Calculations on Ir2Si3 (P6_3/mmc) with r2SCAN meta-GGA yield a spin polarisation of the current, negative for the minority spin of 0.00 %, a lowest plasma frequency of any direction of 4.34 eV, a highest plasma frequency of any direction of 6.48 eV, a resistivity times mean free path of 12.3 10⁻¹⁶ Ω m², a resistivity times mean free path, along the best axis of 10.2 10⁻¹⁶ Ω m² and a resistivity times mean free path, along the worst axis of 21.4 10⁻¹⁶ Ω m².

Calculations on the (01-11) surface plane of GeSb2 (P-3m1) with r2SCAN+rVV10 yield a work function of 4.3 eV.

Calculations on Mo2Si (P6_222) with DFT (PBEsol) yield a bulk modulus of 262 GPa.

With r2SCAN+U, we obtain for TaTiO4 (C2) a largest atomic moment of 0.70 μB, a magnetisation of 0.00 T and a lead of parallel spins over the best other order of -2 meV per magnetic atom.

Calculations on Al2ScN3 (Cmc2_1) with r2SCAN meta-GGA yield a largest coupling of a longitudinal thickness vibration of 19.7 %, a largest longitudinal piezoelectric strain coefficient of 19.8 pC/N, a largest longitudinal piezoelectric stress coefficient of 2.67 C/m², a largest transverse coefficient e31,f of a clamped film of 2.41 C/m², a largest longitudinal piezoelectric voltage coefficient of 103.6 mV m/N and a largest harvesting figure e31,f²/ε of 36.8 GPa.

Calculations on ScNaSe (P4/nmm) with r2SCAN+rVV10 yield a density of 3.05 g/cm³, an energy above competing phases of 74 meV/atom, a cohesive energy of 3.86 eV/atom and a states at Fermi level of 0.19 per eV per atom.

With r2SCAN, of the electrons alone, at long wavelengths, we obtain for Al3ZnGeN5 (P1) a birefringence of 0.033 and a refractive index of 2.162.

With r2SCAN+rVV10, we obtain for SnSb2Te4 (P2/m) a net magnetic moment of 0.0 μB per atom.

With phonons alone in r2SCAN, at 300 K, we obtain for Cu3Pd2 (I4/mmm) a mean free path of electrons at 300 K of 51.5 nm.

In experiments on AgTe (Pnma), the volume is 25.74 Å³/atom (diffraction). Calculations on AgTe (Fm-3m) with r2SCAN+rVV10 yield a volume of 24 Å³ per atom.

Calculations on Bi2InMg2 (P-3m1) with r2SCAN meta-GGA yield a volume of 30 Å³ per atom.

Calculations on Ba3Ti3O12B2 (P-62m) with HSE06 hybrid DFT yield a calculated band gap of 3.8 eV.

With HSE06 hybrid DFT, we obtain for Be3MgNOF9 (P3c1) a calculated least direct gap of 4.91 eV.

Calculations on ZnAgSe2 (P-4m2) with r2SCAN meta-GGA yield a density of 5.69 g/cm³, an energy above competing phases of 103 meV/atom, a cohesive energy of 2.73 eV/atom and a states at Fermi level of 0.48 per eV per atom.

Calculations on Ta3AlSr2O11 (R-3c) with r2SCAN meta-GGA yield a bulk modulus of 195 GPa.

Calculations on the (001) surface plane of BiBaSe3 (P2_12_12_1) with r2SCAN meta-GGA yield a surface energy of 0.4 J/m².